DFT results

Formula & Symmetry & Case & Functional & Remark & Result & measured \\
\hline
HfMnGe & P-62m & (10-10) surface, 5.7 Å film & GGA-PBEsol & - & surface energy 2.5 J/m2 & - \\
Sb2 Sr1 Zn2 & P-3m1 & - & PBE+D3 & - & density of states within about 0.4 eV of the Fermi level 0.060 states/eV per atom & - \\
GaSe & P-6m2 & sheet, 2 layers & HSE06@PBE & - & calculated band gap 2.2 eV & GaSe (P-6m2): optical gap = 2.4 eV (film, 2 layers, photoluminescence) \\
beta-HgS & - & (110) facet, 12.5 Å thick layer & HSE & - & calculated band gap 1.2 eV & HgS (F-43m): optical gap = 0.54 eV (film, absorption edge from transmission and reflection) \\
Ag1 Cd1 Li2 & F-43m & (100) facet, 4.6 Å thick layer & PBE+D3 & doubtful & density of states within about 0.2 eV of the Fermi level 0.376 states/eV per atom & - \\
ordered HgSe0.125S0.125Te0.75 & Amm2 & - & PET-OMat-S (machine-learned potential) & - & transverse speed of sound in a polycrystal 1.362 km/s; elastic Debye temperature 139.4 K & - \\
Cu1 In1 Se2 & P3m1 & (11-20) facet, 6.1 Å thick layer & GGA-PBEsol & - & surface energy 0.3 J/m2 & - \\
chalcopyrite LiInSe2 & I-42d & (110) facet, 4.2 Å thick layer & GGA-PBEsol & - & electron affinity 3.7 eV & - \\